Calculated properties

GdLuPd2 [Fm-3m] / r2SCAN / shear modulus: 32.2 GPa / Young's modulus: 87 GPa
Ta4W4Mo [P-3m1] / r2SCAN / shear modulus: 90 GPa / Young's modulus: 242 GPa
Te3O8 [C2] / r2SCAN+rVV10 / shear modulus: 72 GPa / Young's modulus: 172 GPa
Zr2Cd4O [P-3m1] / r2SCAN / shear modulus: 35 GPa / Young's modulus: 91 GPa
Ca2VSbO6 [P21], no spin / r2SCAN / shear modulus: 19 GPa / Young's modulus: 51 GPa
LaCo2As2 [I4/mmm], without spin polarization / r2SCAN / shear modulus: 46 GPa / Young's modulus: 122 GPa
YZnSi [P-6m2] / r2SCAN / shear modulus: 72 GPa / Young's modulus: 171 GPa
A15 V3Si [Pm-3n] / PBE / shear modulus: 50.3 GPa / Young's modulus: 139 GPa [experiment: Young's modulus 213 GPa (ultrasonic)]
LiCaGdSn [F-43m] / r2SCAN / shear modulus: 25.7 GPa / Young's modulus: 64 GPa
TiV2Mo3B4 [Amm2] / r2SCAN / shear modulus: 207.9 GPa / Young's modulus: 502 GPa
V2ZnB2 [P-6m2] / PBE / shear modulus: 115 GPa / Young's modulus: 279 GPa
SnClF3 [P4/nmm] / r2SCAN+rVV10 / shear modulus: 23 GPa / Young's modulus: 58 GPa